Calculations on AuTeY2 (Cmcm, No. 63) with hybrid DFT (HSE06) yield a calculated band gap of 0.00 eV.
Measurements on CsF6Nb (R-3) find a volume of 18.22 Å³/atom (diffraction). With DFT (r2SCAN), we obtain for CsF6Nb (R-3, No. 148) a volume of 18.1 Å³/atom.
With DFT (r2SCAN), we obtain for the (101) surface plane of BaMg8Zn4 (I4/mmm, No. 139) (remark: on the first side of (101), C next to Ba and Mg, H to Ba, Mg and Zn) a barrier to splitting gaseous CH4 in r2SCAN of 1.38 eV, a barrier to splitting adsorbed CH4 in r2SCAN of 1.54 eV, a transition-state energy for splitting CH4 in r2SCAN of 1.38 eV and an energy of CH4's fragments side by side in r2SCAN of 0.08 eV.
Calculations on MgZnNiTi3O9 (P3) with r²SCAN+U (remark: the magnetic order is undecided) yield a net moment of 0.00 μB/atom.
Calculations on the (131) surface plane of Al5Ge (Cmmm, No. 65) with DFT (PBEsol) yield a work function of 4.18 eV.
In experiments on Li2WO4 (hexagonal, R-3), the formation enthalpy is -1603.7 kJ/mol, or -2.3745 eV/atom (298 K). With DFT (r2SCAN), we obtain for Li2WO4-IV (C2/c) an energy of formation of -2.42 eV/atom.
Calculations on AlCu2Ni3 (P4mm, No. 99) with DFT (r2SCAN) yield a mean energy of a set of vacancies of 1.47 eV.
With DFT (r2SCAN), we obtain for the (11-22) surface plane of CuSb3Ti5 (P6_3/mcm, No. 193) a work function of 3.96 eV.
With DFT (r2SCAN), we obtain for SrNb2O6 (Pbam) a shear modulus of 56 GPa and a Young's modulus of 146 GPa.
With DFT (r2SCAN), we obtain for the (51-2) surface of AgCdGaSe3 (Cm) a surface energy of 0.34 J/m2.
With DFT (r2SCAN), we obtain for the (31-1) surface plane of C3Mo2Ti2 (C2/m, No. 12) a work function of 4.00 eV.
With DFT (r2SCAN), we obtain for the (010) surface plane of Ge7Sc3 (Cmmm, No. 65) an adsorption energy of whole NH3 in r2SCAN of -0.96 eV.
Calculations on Cl_i in GaLa3O6 (Cmc2_1, No. 36) with r²SCAN, against HSE06's band edges yield a defect's donor level, below the conduction-band bottom of 3.59 eV, a defect's acceptor level, above the valence-band top of 1.90 eV and a defect's deepest level, from the nearer band edge of 1.90 eV.
With DD-RSH-CAM with spin-orbit coupling, we obtain for BaF6Hf (Cmme, No. 67) a calculated excess of the least direct gap over the band gap by DD-RSH-CAM of 0.12 eV.
With DFT (r2SCAN), we obtain for the (010) surface of Bi5O2S5 (C2/m) a surface energy of 0.23 J/m2.
With DFT (LDA), we obtain for a neutral Ga vacancy in V5Ga2C3 (R-3m) (Ga-rich) a defect formation energy of 2.47 eV.
Calculations on MnRh5Zn6 (Immm) with DFT (r2SCAN) yield a density of 9.89 g/cm³, an energy above competing phases of -8 meV/atom, a cohesive energy of 3.73 eV/atom and a states at Fermi level of 0.28 per eV per atom.
With r²SCAN+rVV10, we obtain for the (311) surface of Zr3Cu3O (Fd-3m) a surface energy of 2.05 J/m2.
With RPBE, we obtain for the (01-12) surface plane of Rh3Sm2Zn (R-3m, No. 166) (remark: on (01−12), next to Rh and Sm) a barrier to splitting adsorbed N2 in RPBE of 1.90 eV, a barrier to splitting gaseous N2 in RPBE of 1.23 eV and a transition-state energy for splitting N2 in RPBE of 1.232 eV.
With r²SCAN+D4, we obtain for HfTe3 (P2_1/m, No. 11) a net moment of 0.00 μB/atom.
With DFT (r2SCAN), we obtain for the (001) surface plane of B2Ta3 (P4/mbm, No. 127) an adsorption energy of whole CH4 in r2SCAN of -0.33 eV.
With DFT (r2SCAN), we obtain for O5W2 (Cmmm, No. 65) a calculated band gap of 0.00 eV.
With r²SCANh, we obtain for fergusonite NbO4Y (C2/c, No. 15) an energy of formation of -3.48 eV/atom.
With r²SCAN+D4, we obtain for Ta3Te2 (P-3m1, No. 164) a calculated band gap of 0.00 eV.